formula  symmetry  measured  functional  volume [Å³ per atom]
orthorhombic LaCe2RhPd2Pb3  Amm2  -  r²SCAN  24.2
tetragonal Cs5Pt2At  I4/mcm  -  r²SCAN  46.6
Rb2CuMnSe4  Fddd  -  r2SCAN+rVV10  28.2
cubic ErAu2In  Fm-3m  volume = 20.21 Å³/atom (diffraction)  r²SCAN  20.5
Zr4AuInN2  P-6m2  -  r²SCAN  17.0
orthorhombic Ta2Ru5Rh  Pbam  -  r²SCAN  14.5
monoclinic BiOs2O6  C2/c  -  r²SCAN  11.9
trigonal Ac2SnCl2  P-3m1  -  r2SCAN+rVV10  33.6
monoclinic Y2Sc4Ga3C3  C2/c  -  r²SCAN  17.9
orthorhombic FeRh5  Cmmm  -  r²SCAN  13.5
tetragonal La2MgIr3Ge4  P-4m2  -  r²SCAN  19.5
orthorhombic CrPd3Au2  Cmmm  -  r²SCAN  15.7
tetragonal ZrNiRhGa  I-4m2  -  r²SCAN  14.8
CdC4N2H4Cl2  C2/m  volume = 12.78 Å³/atom (295 K, diffraction)  r2SCAN+rVV10  12.6
orthorhombic Mg14NiAlO16  Pmmm  -  r2SCAN+U  9.3
rhombohedral Li4TbHo3Te8  R-3m  -  r2SCAN+rVV10  28.1
orthorhombic HfRhAl  Pnma  -  r²SCAN  16.8
rhombohedral La3LuZr4O14  R-3m  -  r²SCAN  14.0
triclinic Pt6Cu5  P-1  -  r²SCAN  13.7
CaCu2Zn4  I4/mmm  -  r²SCAN  15.2
orthorhombic Sr3In9Ga2  Immm  -  r²SCAN  27.1
cubic LaYAl4  F-43m  -  r²SCAN  21.4
monoclinic CaAu2Sb2  P21/m  -  r2SCAN+rVV10  24.9
monoclinic RbYTe2O8  C2/c  -  r²SCAN  13.3